Computed values

Calculations on beta-germanium(IV) sulfide with RPBE (remark: it relaxed far from the starting structure) yield an enthalpy of formation of -0.34 eV atom⁻¹. Measurements on it find a formation enthalpy of -125 kJ/mol, or -0.431 eV per atom (at 298 K, by fluorine bomb calorimetry).
Calculations on URu2Si2 in I4/mmm, no. 139 with revPBE yield an enthalpy of formation of -0.68 eV atom⁻¹.
With HSE06+D3, we obtain for bismuth copper selenium oxide (BiCuOSe) in P4/nmm, no. 129 an enthalpy of formation of -0.74 eV atom⁻¹.
With rev-vdW-DF2, we obtain for Li2EuGeS4 in I-42m, no. 121 an enthalpy of formation of -1.31 eV atom⁻¹.
With vdW-DF2, we obtain for Th2Se5 in Pbcn an enthalpy of formation of -1.56 eV atom⁻¹.
With PBE+D3, we obtain for cubic dysprosium(III) oxide an enthalpy of formation of -3.65 eV atom⁻¹. As measured, Dy2O3 (Ia-3) has a formation enthalpy of -446.8 kcal/mol (298 K).
Calculations on NaCl-type strontia with PET-MAD (a learned potential that was trained on r2SCAN), at its own relaxed structure and not DFT's yield an enthalpy of formation of -3.00 eV atom⁻¹. In experiments on SrO (Fm-3m), the formation enthalpy is -592 kJ/mol (NaCl type, 298 K).
With HSE06, we obtain for ZnIn2Te4 in I-4 an enthalpy of formation of -0.51 eV atom⁻¹.
Calculations on C15 YRh2 with r2SCAN yield an enthalpy of formation of -0.78 eV atom⁻¹. Experiment gives YRh2 (Fd-3m) a formation enthalpy of -196 kJ/mol (by direct-synthesis calorimetry).
Calculations on hexagonal CrH in P63/mmc with vdW-DF2 yield an enthalpy of formation of 0.17 eV atom⁻¹. In experiments on it, the formation enthalpy is -0.031 eV/atom (298 to 423 K).
Calculations on Ba6BiB3S12 in P2_1/c, no. 14 with revPBE+D3 yield an enthalpy of formation of -1.52 eV atom⁻¹.
Calculations on ytterbium hexaboride (YbB6) in Pm-3m, no. 221 with r2SCAN yield an enthalpy of formation of -0.47 eV atom⁻¹.
With revPBE, we obtain for γ′-trinickel aluminide an enthalpy of formation of -0.42 eV atom⁻¹. Experimentally, it has a formation enthalpy of -36.6 kcal/mol (L1_2).
Calculations on filled skutterudite CeOs4P12 with HSE06+D3 yield an enthalpy of formation of -0.85 eV atom⁻¹.
With PET-OMATPES (a learned potential that was trained on r2SCAN), at its own relaxed structure and not DFT's, we obtain for naquite (iron monosilicide) an enthalpy of formation of -0.28 eV atom⁻¹. When it is measured, the formation enthalpy is -78.659 kJ/mol (298 K).
With BLYP, we obtain for strontium boride (SrB6) in Pm-3m, no. 221 an enthalpy of formation of -0.51 eV atom⁻¹. Measurements on SrB6 (Pm-3m) find a formation enthalpy of -0.312 eV/atom (298 K).